DFT results

Compound	Space group	lab value	Functional	Result
Na3SbO4	P2/c	volume 12.21 Å³/atom (diffraction)	HSE06	volume 12.2 Å³ per atom
BaCu2Mn2S4	P2/m	-	r2SCAN	magnetic moment 0.00 μB per atom
HgWO4	No. 15	volume 13.47 Å³/atom (295 K, diffraction)	r2SCAN	volume 13.7 Å³ per atom
AgTaO3	R3c	volume 12.10 Å³/atom (diffraction)	PBE	volume 12.5 Å³ per atom
Ti3AlC	No. 221	-	PBE	volume 14.6 Å³ per atom
Li2Ca2Te3	No. 166	-	PBE	formation energy -1.40 eV per atom
La3CuSiS7	P63	-	HSE06, on the structure from r2SCANh	electronic permittivity in HSE06 6.11
LiNbNi2As2	No. 160	-	r2SCAN	magnetic moment 0.00 μB per atom